First-principles data

Calculations on palladium ditelluride (P$\bar{3}$m1) (at 1 gigapascals) with PBE yield a theoretical band gap of 0.00 eV. Experiment gives PdTe2 (P-3m1) at ambient pressure a band gap of 0 eV (a metal, no gap).

With HSEsol, we obtain for ordered Cd$_{0.2}$Mg$_{0.8}$O (I$\bar{4}$m2) a theoretical band gap of 3.26 eV.

With GW (G0W0@PBE), we obtain for c-boron monophosphide (biaxial ε$_∥$ = -3%, (001) plane) a theoretical band gap of 1.49 eV. Experiment gives unstrained BP (F-43m) a band gap of 2.1 eV.

Calculations on titanium aluminum carbide (Ti$_2$Al$_3$C$_4$) (P6$_3$/mmc) with revPBE yield a theoretical band gap of 0.00 eV.